First-principles data

Compound	Space group	System	Method	Remark	Result	observed
half-Heusler TiPtSn	-	-	LAK	-	enthalpy of formation -0.9 eV/atom	-
Pb₄S₂SeTe	C2/m	-	PBEsol	doubtful	CBM effective mass 0.12 m_e	-
BaSrCoNiO6	F-43m	-	AM05	-	volume 11 Å^3/atom	-
GaAl₃N₄	P3m1	at 15 GPa	HSE06+BSE	-	refractive index at 589 nm including excitonic effects 2.210	-
sinoite (disilicon dinitride oxide)	-	+1.6% biaxial strain in the (100) plane, other dimensions held	GW (G0W0@PBEsol)	-	computed VBM–CBM gap 6.9 eV	-
Li₂CrInO₄	C2/m	-	r2SCAN0	-	magnetic moment per atom 0.0 μB per atom	-
WCu₄Al	Cmmm	-	MACE-MPA-0 (machine-learned potential)	-	B0 151 GPa	-
Fe3Ge	Pm-3m	-	mBEEF	-	electronic DOS in a window of about ±0.2 eV centered on the Fermi energy 0.480 states/eV per atom; average electron speed at the Fermi level 4.636 10⁵ m/s; spin polarization near the Fermi level 8.39 %; largest local magnetic moment (spin contribution) 2.598 μB	ordered moment 2.2 μB (for Fe, by magnetisation measurements)
TiNb5	Cmmm	-	PBEsol	-	Debye temperature derived from elastic moduli 257.7 K	-
Hf₃MnO	Pm3̄m	-	r²SCAN	-	enthalpy of formation -1.0 eV/atom	-
Ba4P2S	Cmce	-	HISS+SOC	-	CBM effective mass 0.27 m_e	-
Zr₃AgZn₂	P4/mmm	+0.8% biaxial strain in the (001) plane	r2SCAN+rVV10	-	electronic DOS in a window of about ±0.2 eV centered on the Fermi energy 0.628 states/eV per atom; E_strain 0.678 meV per atom; direction-averaged in-plane stress σip (positive for tension) 0.612 GPa	-